First-principles data

| Crystal | Space group | Theory | Result | measured |
|---|---|---|---|---|
| monoclinic In₂S₂Te | Cc | r2SCAN+rVV10 | volumetric mass density 4.80 g/cm3; E_hull (compound itself excluded from the hull) 60 meV/atom; cohesive energy 3.38 eV per atom | - |
| tetragonal Cd₂GeS₄ | I4̄2m | HSE06 | calculated smallest valence-to-conduction band separation at the same k-point 3.27 eV | - |
| dolomite-type B₂BaO₆Ti | - | r2SCAN | cell volume per atom 12 Å3/atom | volume = 11.92 Å³/atom (diffraction) |
| rhombohedral BiSb₃Te₆ | R3m | HSE06+D3 | formation enthalpy -0.2 eV per atom | - |
| BaLa5Bi6 | C2/m | Meep, on r2SCAN | contrast for dense lines and spaces on the mask 92.4 %; reticle-induced offset in best focus between two pitches 12.1 nm | - |
| cubic In₄S₈Sb | F4̄3m | r2SCAN | majority-minus-minority spin polarisation of the current 0.00 %; lowest plasma frequency ωp along any direction 2.05 eV; intraband plasma frequency maximised over crystal directions 2.05 eV; resistivity scaling figure of merit ρ0 × λ 65.8 10⁻¹⁶ Ω m²; minimum ρλ over the transport axes 65.8 10⁻¹⁶ Ω m²; resistivity × electron MFP, worst axis 65.8 10⁻¹⁶ Ω m² | - |
| orthorhombic LiN₃Si₂ | Cmc2₁ | HSE06 | calculated Eg 6.5 eV | band gap = 6.4 eV (powder) |
| SnSb2Te3 | P3m1 | r2SCAN+rVV10 | cell volume per atom 32 Å3/atom | - |
| tetragonal CrCuO₆Te | P4₂nm | r2SCAN+U | cell volume per atom 10 Å3/atom | - |
| NiRu3 | P63/mmc | r2SCAN | elastic shear modulus 136 GPa; Young's modulus E 355 GPa | - |
| hexagonal N₂SZr₂ | P6₃/mmc | vdW-DF3-opt2 | calculated smallest valence-to-conduction band separation at the same k-point 1.64 eV | - |
| ZrAl4C4 | P-3m1 | r2SCAN | elastic shear modulus 130 GPa; Young's modulus E 316 GPa | - |